crystal, space group, functional, cell volume per atom [Å^3/atom], observed
Nb4Mo3Ru, Pmmm, DFT-r2SCAN, 16.5, -
AgPtIrO6, P-31c, DFT-r2SCAN, 12.1, -
Sr2MgAg3Ga4, P-4m2, DFT-r2SCAN, 22.3, -
Rb2VOF5, I4mm, DFT-r2SCAN, 17.2, -
YCrSeO6, P-31c, r²SCAN+U, 11.4, -
NiRh4Si2, R-3m, DFT-r2SCAN, 13.3, -
ZnPtSbO6, P-31c, DFT-r2SCAN, 11.3, -
NaAg2AcCl6, R3, r²SCAN+rVV10, 26.6, -
La11Fe4Ga9, Cmmm, DFT-r2SCAN, 24.6, -
Rb4Y3ScS8, R-3m, r²SCAN+rVV10, 26.2, -
NbNiAuAl, P4mm, DFT-r2SCAN, 14.8, -
TmBi2O4I, P4/mmm, DFT-r2SCAN, 18.2, volume 18.01 Å³/atom (diffraction)
HfPd4Zn3, Pmma, DFT-r2SCAN, 15.0, -
PuO2(OH)2, C2/m, r²SCAN+rVV10, 11.0, -
KCaCrF6, P-31c, r²SCAN+U, 16.6, -
LaCu2As2O4Te2, C2/m, DFT-r2SCAN, 19.4, -
Ca6Ga2Sb, Immm, DFT-r2SCAN, 30.9, -
MgTi2In3, P4/mmm, DFT-r2SCAN, 20.0, -
Mg2Pt3Ga2, R-3m, DFT-r2SCAN, 16.4, -
Sc2RhGe, P21/m, DFT-r2SCAN, 18.2, -
C20H28Ag2N4O10S2, P-1, r²SCAN+rVV10, 9.5, -
C8H14CdCl2N6O2, P-1, r²SCAN+rVV10, 10.0, -
Ba2AuGa7, P4mm, DFT-r2SCAN, 22.5, -
Mg30ZnFeO32, P4/mmm, r²SCAN+U, 9.3, -
Cs2TlVBr6, Fm-3m, r²SCAN+U+rVV10, 35.7, -
In2GaPuI6, R3, r²SCAN+rVV10, 43.1, -
YMg14Fe, Amm2, DFT-r2SCAN, 22.6, -
PbHg2ZnF8, P2/m, DFT-r2SCAN, 14.4, -
Ga2BiSb, P-4m2, r²SCAN+rVV10, 29.9, -
Sc2HfRh3Si3, Amm2, DFT-r2SCAN, 15.7, -
La2AuN, Cmcm, DFT-r2SCAN, 22.4, -
Ta2V4Au3C3, C2/c, DFT-r2SCAN, 13.2, -